Simulation summary

Compound, Space group, Case, Method, Calculated band gap [eV], lab value
CsAlF₄, P6̄2m, -, DD-RSH-CAM with spin-orbit coupling, 13.45, -
Ca₂Sb₂O₇, Imma, -, HSE, 3.78, "optical gap = 4.5 eV (from a Tauc plot, at an unstated temperature, by diffuse reflectance, on a powder)"
Cu2GeTeS2, Imm2, -, HSE, 1.01, -
RbZnScTe₃, Cmcm, -, r2SCAN+rVV10, 1.23, -
La₃ZrO, Pm3̄m, -, r2SCAN+rVV10, 0.00, -
AgGaSeS, I2₁2₁2₁, -, HSE, 1.83, "AgGaSeS (alloy, I-42d): band gap = 2.33 eV (nanostructure, UV-vis absorption edge extrapolation)"
Ba₂Ag₂Sn, C2/c, -, r²SCAN, 0.00, -
Rb₂GeS₃, C2/m, -, HSE, 3.39, -
Cu₂ZnSiSeS₃, Pc, -, DD-r2SCANH with spin-orbit coupling, 2.90, -
HfTe₅, Cmcm, -, r2SCAN+D4, 0.00, "band gap = 0.03 eV (single crystal, 185 K, ARPES)"
BaSn₂P₂, R3̄m, start: HSE06, GW (G0W0@HSE06), 0.30, -
CuZn2GaS4, I-42m, -, DD-RSH-CAM with spin-orbit coupling, 3.35, -
Na2BaSnS4, I-42m, -, HSE, 3.61, "Na2BaSnS4 (tetragonal, I-42d): band gap = 3.27 eV (single crystal)"
paraelectric BaAl₂O₄, -, -, HSE, 5.61, BaAl2O4 (P63): band gap = 5.8 eV (approximate)
CuAu-I ordered In₀.₅Ga₀.₅As, -, -, HSE, 0.63, "In0.5Ga0.5As (alloy, F-43m): band gap = 0.75 eV"
Lu₂S₃, R3̄c, -, HSE, 3.49, "band gap = 3.44 eV (295 K, optical absorption edge)"